{"compound": "ordered Zr₀.₅Ti₀.₅O₂", "space_group": "No. 12", "experimental value": "Zr0.5Ti0.5O2 (columbite-type (alpha-PbO2), disordered cations, Pbcn): bulk modulus 144 GPa (ceramic, 300 K, high-pressure x-ray diffraction)", "method": "DFT-r2SCAN", "K_0 [GPa]": 176}
{"compound": "MgGe2VO6", "space_group": "P21/c", "method": "r²SCAN+U", "K_0 [GPa]": 122}
{"compound": "MgNiPtZn", "space_group": "No. 119", "method": "DFT-r2SCAN", "K_0 [GPa]": 147}
{"compound": "BaYZn₂Ge₂", "space_group": "No. 194", "method": "DFT-r2SCAN", "K_0 [GPa]": 62}
{"compound": "CrZrSe₃", "space_group": "No. 148", "method": "DFT-r2SCAN", "K_0 [GPa]": 72}
{"compound": "Sc4CuZn2Ga", "space_group": "R-3m", "method": "DFT-r2SCAN", "K_0 [GPa]": 86}
{"compound": "C12H24Br2FeN24O6", "space_group": "P-1", "method": "r²SCAN+rVV10", "K_0 [GPa]": 25}
{"compound": "K₃AgS₂", "space_group": "No. 167", "method": "r²SCAN+rVV10", "K_0 [GPa]": 23}